TaNb2P3 in C2 | PET-OMAD-S (machine-learned potential) (remark: without LO-TO splitting) | top optical phonon 396 cm⁻¹
Ta2TiVB4 in P2/m | PET-OMat-S (machine-learned potential) | energy of formation -0.5 eV per atom
Cs2PtC2 in P-3m1, +3% [0001] uniaxial strain | PBEsol | lattice constant a 5.568 Å | lattice constant c 5.354 Å | density 5.601 g/cm³ | mean distance to the nearest neighbour 2.230 Å | shortest distance from Cs to its first shell of neighbours 3.273 Å | longest distance from Cs to its first shell of neighbours 3.734 Å [experiment: unstrained Cs2PtC2 (P-3m1): a = 5.63, c = 5.229 Å (diffraction)]
β-Si3N4 in P63/m, at 9 GPa | GFN1-xTB (tight binding) | volume 11 Å³ per atom [experiment: Si3N4 (P63/m) at ambient pressure: volume 10.39 Å³/atom (150 K, diffraction)]
Ta2WGe6 in C222 | PET-MAD-S 1.6 (machine-learned potential) | bulk modulus 151 GPa
ordered Ge0.25Si0.75 in R3m, (0001)-plane biaxial strain: +1.5% | PBE | energy relative to the unstrained cell 5.677 meV/atom | mean in-plane stress, positive in tension 2.792 GPa
ordered AlAs0.75Sb0.25 in R3m, (10-10)-plane biaxial strain: +3.6% | PET-OMAD-S+D3(BJ) (machine-learned potential) | volume 25 Å³ per atom
Ni3CuBi2 in P-6m2 | PBE | density of states within about 0.2 eV of the Fermi level 0.666 states/eV per atom
ThCr2Si2-type SrPd2Sb2 in I4/mmm | MACE-MPA-0 (machine-learned potential) | volume 24 Å³ per atom
ordered AlSe0.5S0.5, 2D form, in the Ga2SeS lattice | PET-OMAD-S (machine-learned potential) | lowest optical phonon at the zone centre (negative if imaginary) 57.00 cm⁻¹
Ba2SnTiO6 in P4/mmm, -1% biaxial strain in the (001) plane | PET-MAD-S 1.6 (machine-learned potential) | volume 13 Å³ per atom
LuCo4P2 in P42/mnm | PBEsol | lowest optical phonon at the zone centre (negative if imaginary) 96.22 cm⁻¹
BaMnNiF7 in C2 | PBE+U | lattice constant a 10.83 Å | lattice constant b 9.916 Å | lattice constant c 5.756 Å | β of the conventional cell 117.5 °
NaLiNb2Se6 in R3 | PBE (remark: without LO-TO splitting) | top optical phonon 270 cm⁻¹
Ba2FeNbO6 in P4/mmm, P4/mmm ordered phase, 33% dissimilar pairs | TPSS | density of states within about 0.4 eV of the Fermi level 0.204 states/eV per atom | spin polarisation near the Fermi level -43.32 % | largest spin moment on one atom 3.456 μB
ordered Zr0.25Ti0.75Si in Pm, (001)-plane biaxial strain: +1% | PBE | density of states within about 0.2 eV of the Fermi level 0.317 states/eV per atom